{"formula": "tetragonal TaVTi4Ga2", "sg": "I4/mmm", "case": "(001) in-plane biaxial strain of -2%", "xc": "r²SCAN", "remark": "without LO-TO splitting", "maximum zone-center phonon frequency (no LO-TO splitting) [cm^-1]": 277}
{"formula": "MnIrCoSi", "sg": "F-43m", "case": "at 12 GPa", "xc": "HISS", "remark": "without LO-TO splitting", "maximum zone-center phonon frequency (no LO-TO splitting) [cm^-1]": 318}
{"formula": "HgSe", "sg": "P3221", "case": "-2.25% uniaxial strain along [1-100]", "xc": "LDA", "remark": "without LO-TO splitting", "maximum zone-center phonon frequency (no LO-TO splitting) [cm^-1]": 209, "experiment": "unstrained HgSe (F-43m): highest zone-centre phonon = 133 cm⁻¹ (90 K, Raman scattering)"}
{"formula": "TiPt5", "sg": "Cmmm", "xc": "r²SCAN", "remark": "without LO-TO splitting", "maximum zone-center phonon frequency (no LO-TO splitting) [cm^-1]": 226}
{"formula": "orthorhombic Mg5OSe4", "sg": "Immm", "xc": "MACE-MPA-0 (machine-learned potential)", "remark": "without LO-TO splitting", "maximum zone-center phonon frequency (no LO-TO splitting) [cm^-1]": 370}
{"formula": "cubic Co2GaGe", "sg": "Fm-3m", "xc": "optB88-vdW", "remark": "without LO-TO splitting", "maximum zone-center phonon frequency (no LO-TO splitting) [cm^-1]": 202}
{"formula": "Mg2ScSn", "sg": "P4/mmm", "case": "at 2 GPa", "xc": "HISS", "remark": "without LO-TO splitting", "maximum zone-center phonon frequency (no LO-TO splitting) [cm^-1]": 292}
{"formula": "CsGeSbCl6", "sg": "P312", "case": "on the lattice of CsGeSbBr6", "xc": "PBEsol", "remark": "without LO-TO splitting", "maximum zone-center phonon frequency (no LO-TO splitting) [cm^-1]": 231}
{"formula": "CV2", "sg": "P-3m1", "case": "+3.6% shear strain between [0001] and [1-100]", "xc": "HSE06", "remark": "without LO-TO splitting", "maximum zone-center phonon frequency (no LO-TO splitting) [cm^-1]": 712}
{"formula": "tetragonal Ti2Sn", "sg": "I4/mmm", "case": "[001]–[100] shear strain: +1.2%", "xc": "r²SCAN", "remark": "without LO-TO splitting", "maximum zone-center phonon frequency (no LO-TO splitting) [cm^-1]": 268}
{"formula": "rhombohedral BeZn3S3Se", "sg": "R3m", "xc": "PBEsol", "remark": "without LO-TO splitting", "maximum zone-center phonon frequency (no LO-TO splitting) [cm^-1]": 586}
{"formula": "monoclinic Li5InO4", "sg": "C2/m", "xc": "r²SCAN", "remark": "without LO-TO splitting", "maximum zone-center phonon frequency (no LO-TO splitting) [cm^-1]": 651}